{"compound": "gallium germanium telluride", "space_group": "C2/m, monoclinic", "system": "ε_[100] = +1.5%, uniaxial", "method": "rVV10", "remark": "doubtful: it relaxed to a cell whose proportions differ from the given one's by over 8%", "V/N [Å3/atom]": 29.4}
{"compound": "Zr2WC2", "space_group": "R3m, rhombohedral", "method": "r2SCAN", "V/N [Å3/atom]": 14.0}
{"compound": "M-YTaO4", "space_group": "C2/c", "method": "PBE0", "V/N [Å3/atom]": 12.2, "lab value": "YTaO4 (P2/c): volume 12.25 Å³/atom (diffraction)"}
{"compound": "vanadium(IV) selenide", "space_group": "R-3m, rhombohedral", "method": "LDA", "remark": "doubtful", "V/N [Å3/atom]": 19.0}
{"compound": "MgZnO2", "space_group": "Pmmn", "system": "+1.5% biaxial strain in the (100) plane", "method": "LDA", "V/N [Å3/atom]": 9.4}
{"compound": "La2RhAu", "space_group": "R3m, rhombohedral", "method": "MS-PBEl", "V/N [Å3/atom]": 27.7}
{"compound": "AgCd2AlTe4", "space_group": "I-42m, tetragonal", "method": "LDA", "V/N [Å3/atom]": 30.6}
{"compound": "Cu2HgPbTe4", "space_group": "I-42m", "method": "r2SCAN", "V/N [Å3/atom]": 31.2}
{"compound": "Na2MnSnBr6", "space_group": "R3, rhombohedral", "method": "PBEsol", "V/N [Å3/atom]": 29.1}
{"compound": "Zr6Al2P", "space_group": "P-62m, hexagonal", "method": "HSE06", "V/N [Å3/atom]": 20.3}
{"compound": "KNa4Cl5", "space_group": "R-3m", "method": "r²SCAN+SOC", "V/N [Å3/atom]": 23.7}
{"compound": "CaMgLaWO6", "space_group": "Cm, monoclinic", "method": "r2SCAN", "V/N [Å3/atom]": 13.4}
{"compound": "L12 FePt3", "system": "ε_[110] = +1.5%, uniaxial", "method": "HSE06", "remark": "not the ground state", "V/N [Å3/atom]": 14.8, "lab value": "unstrained FePt3 (Pm-3m): volume 14.42 Å³/atom (diffraction)"}
{"compound": "KLi2As", "space_group": "Pmmn, orthorhombic", "method": "MACE-MPA-0+D3(BJ) (machine-learned potential)", "V/N [Å3/atom]": 22.2}
{"compound": "Zr3Pt2", "space_group": "P-3m1, trigonal", "method": "rSCAN", "V/N [Å3/atom]": 21.6}
{"compound": "ScIn2GaN4", "space_group": "P3m1, trigonal", "method": "PBEsol", "V/N [Å3/atom]": 14.1}
{"compound": "TiV2WN4", "space_group": "P3m1", "method": "rev-vdW-DF2", "V/N [Å3/atom]": 9.3}
{"compound": "YRuAl", "space_group": "P-6m2, hexagonal", "method": "LDA", "V/N [Å3/atom]": 18.7}
{"compound": "Rh2CuInB", "space_group": "P4/mmm, tetragonal", "method": "PBEsol", "V/N [Å3/atom]": 13.3}
{"compound": "LuCoPO", "space_group": "P4/nmm, tetragonal", "system": "biaxial ε_∥ = +1.5%, (001) plane", "method": "r²SCAN+rVV10", "V/N [Å3/atom]": 13.8}
{"compound": "Sc2YN3", "space_group": "P-3m1, trigonal", "method": "PET-OMAD-S (machine-learned potential)", "V/N [Å3/atom]": 12.2}
{"compound": "SrCaLi2Sn2", "space_group": "P-3m1", "method": "PBEsol", "V/N [Å3/atom]": 26.1}
{"compound": "LaLuAg2O2", "space_group": "Imma, orthorhombic", "method": "PBEsol", "V/N [Å3/atom]": 18.8}
{"compound": "CoRhPt4Al6", "space_group": "I4/mmm, tetragonal", "method": "PET-OMat-S (machine-learned potential)", "V/N [Å3/atom]": 14.2}
{"compound": "Au2AgAl", "space_group": "R-3m, rhombohedral", "method": "PBEsol", "V/N [Å3/atom]": 16.6}
{"compound": "Sr2Ag2AsPO8", "space_group": "Amm2, orthorhombic", "method": "mBEEF", "V/N [Å3/atom]": 15.1}
{"compound": "Fe5Ni3", "space_group": "R32, rhombohedral", "method": "PET-OMat-S (machine-learned potential)", "V/N [Å3/atom]": 11.6}
{"compound": "V2Co3Al", "space_group": "P4/mmm, tetragonal", "method": "HSE06", "V/N [Å3/atom]": 12.1}
{"compound": "NbNiCuAl", "space_group": "P63mc", "method": "r²SCAN+rVV10", "V/N [Å3/atom]": 13.7}
{"compound": "ordered Ba0.75Sr0.25", "space_group": "Pm-3m, cubic", "method": "r2SCAN", "V/N [Å3/atom]": 65.0}
{"compound": "Au2CuAgIn8", "space_group": "I4/mmm, tetragonal", "method": "HSE06", "V/N [Å3/atom]": 23.2}
{"compound": "Mo2AlC MAX phase", "method": "PBEsol", "V/N [Å3/atom]": 13.0}